Benchmark for ThBe13 (Fm-3c)

Debye temperature. Calculations give 837 K with DFT (r2SCAN). In the lab it is 618 K (from the heat capacity).

Density. Calculations give 4.18 g/cm³ with DFT (r2SCAN). Experiment gives 4.1 g/cm³ and 4.169 g/cm³ (X-ray density).

Volume. Calculations give 9.91 Å³/atom with DFT (r2SCAN). In the lab it is 10.03 Å³/atom (diffraction).

Band gap. Calculations give 0.00 eV with DFT (r2SCAN). In the lab it is 0 eV (a metal, no gap).